Compound; Symmetry; System; Functional; Remark; Result; observed
Au-Cu-Zn compound AuCu₂Zn; No. 119; -; DFT-PBEsol; -; "lowest q = 0 optical phonon frequency ν_opt (minus sign if imaginary) 97.37 cm-1; basal-plane resistivity due to electron-phonon scattering at room temperature 4.403 μΩ cm; c-axis ρe-ph at room temperature 3.662 μΩ cm; EPC constant λ 0.248; conduction-electron mean free path at room temperature 19.52 nm"; -
Ta-Fe-Pt-Pd compound TaFePtPd; No. 119; -; PET-OMat-S (machine-learned potential); -; lowest q = 0 optical phonon frequency ν_opt (minus sign if imaginary) 120.0 cm-1; -
BaPdNiSi (barium palladium nickel silicide); No. 160; with the lattice vectors of BaPdNiGa; DFT-r2SCAN; -; product of resistivity and electron mean free path along the c direction 156.0 10⁻¹⁶ Ω m²; -
AlCuSe₄Si; No. 82; -; r²SCAN+D3(BJ)+SOC; -; hole effective mass (harmonic mean over directions) 0.519 m_e; -
Ca-Cu-Au compound CaCu₂Au₃; No. 191; -; DFT-HSE06; -; calculated bandgap energy 0.00 eV; -
hafnon (HfO₄Si); -; ε_biax = +3% in the (001) plane; r²SCAN+D3(BJ); without LO-TO splitting; top zone-centre optical mode 999 cm-1; unstrained HfO4Si (I41/amd): highest zone-centre phonon = 1018 cm⁻¹ (Raman spectroscopy)
AuAg; R-3m; -; BEEF-vdW; -; "DOS near EF (about ±0.2 eV) 0.282 states/eV per atom; mean Fermi velocity ⟨vF⟩ 13.52 10⁵ m/s"; -
beta-As₂Co₂O₇; No. 12; P = 15 GPa; DFT-HSE06; "doubtful: the cells may be in different spin or electronic states, so their differences needn't come from the stated change; without LO-TO splitting"; top zone-centre optical mode 1095 cm-1; -
B₂GaN₂P; No. 156; with the lattice vectors of AlB₂N₂P; HSE06+D3(BJ); doubtful; DOS near EF (about ±0.4 eV) 0.080 states/eV per atom; -
Fe-Co-Pd-Ni compound Fe₂CoPd₂Ni; No. 99; -; DFT-PBEsol; -; "S-wave velocity of the polycrystalline material 3.066 km/s; elastic-constant Debye temperature TD 442.1 K"; -
As₂GaIn₃P₂; No. 38; -; PET-MAD-S 1.6 (machine-learned potential); -; volume 25.7 Å³ per atom; -
Sc-Ni compound Sc₅Ni₃; No. 123; -; PET-OMat-S (machine-learned potential); -; "elastic stiffness constant C44 36.18 GPa; Poisson's ratio (Hill) 0.311; polycrystalline longitudinal sound velocity 5.058 km/s; S-wave velocity of the polycrystalline material 2.650 km/s; elastic-constant Debye temperature TD 334.3 K"; -